Calculated properties

Calculations on Si3Ge2Sn [P3m1] with hybrid DFT (HSE06) yield a calculated smallest valence-to-conduction band gap at the same k-point of 0.289 eV.
With DFT (LDA), we obtain for Ag2CdTiTe4 [I-42m] (remark: doubtful: it includes the strain energy of another functional's geometry) an E_f of -0.2 eV per atom.
With PET-OMat-S (machine-learned potential), we obtain for WTiC2 [P31m] (remark: without LO-TO splitting) a maximum zone-center phonon frequency (no LO-TO splitting) of 770 1/cm.
When TiO2 (I41/amd) is measured, the thermal conductivity is 13.9 W/(m K) (film, 345 nm, in the basal plane, 295 K, beam-offset time-domain thermoreflectance). With DFT (r2SCAN), we obtain for anatase TiO2 [I41/amd] (+3% shear strain between [100] and [001]) a lowest zone-center optical phonon frequency (negative if imaginary) of 137.8 1/cm and a κ_L perpendicular to c at 300 K of 11.08 W/m·K.
Calculations on tetragonal MoRhPt2Al4 [P4mm, tetragonal] with DFT-PBEsol yield a volume of 14 Å³/atom.
With DFT (r2SCAN), we obtain for tetragonal AcAgOSe [P4/nmm, tetragonal] (+1.5% biaxial strain parallel to (110)) (remark: without LO-TO splitting) a maximum zone-center phonon frequency (no LO-TO splitting) of 422 1/cm.
Calculations on tetragonal Ti2Ru3RhAl2 [P4/mmm, tetragonal] with PET-OMAD-S (machine-learned potential) (remark: without LO-TO splitting) yield a maximum zone-center phonon frequency (no LO-TO splitting) of 392 1/cm.
Calculations on trigonal Pb7Ge4Si [P3m1, trigonal] (lattice fixed to that of Sn7Ge4Si) with DFT (r2SCAN) (remark: without LO-TO splitting) yield a maximum zone-center phonon frequency (no LO-TO splitting) of 285 1/cm.
Calculations on monoclinic LaY2Tl3S3TeSe2 [Cm, monoclinic] with DFT (r2SCAN) yield an E_f of -1.6 eV per atom.
With hybrid DFT (HSE06), we obtain for rhombohedral Nb2W3 [R-3m, rhombohedral] a N(E) within ~0.2 eV of E_F of 0.415 states/eV per atom, a Hill shear modulus of 87.61 GPa, a VRH-averaged elastic modulus E of 237.1 GPa, a C11 of 381.4 GPa, a C12 of 198.1 GPa and a C13 of 228.5 GPa.
With r2SCAN+rVV10, we obtain for monoclinic BeHgZn3S3Te2 [Cm, monoclinic] a harmonic mean of the directional hole effective masses of 0.404 m_0.
With DFT-PBEsol, we obtain for hexagonal Ca2Al3Ge [P-6m2, hexagonal] a ρλ product along [001] of 29.57 10⁻¹⁶ Ω m².